DFT results

When monoclinic zirconium molybdenum sulfide (ZrMoS$_5$) (No. 6) (P = 4 GPa) is calculated with GGA-PBE (remark: doubtful), the DOS near E$_F$ (about ±0.2 eV) is 0.155 states/eV per atom.
When cubic lithium fluoride (LiF) (No. 225) (uniaxial [001] strain of -1%) is calculated with r²SCAN, the mean atomic volume is 8.1 Å3/atom. In the lab, unstrained LiF (Fm-3m) shows a volume of 8.17 Å³/atom (diffraction).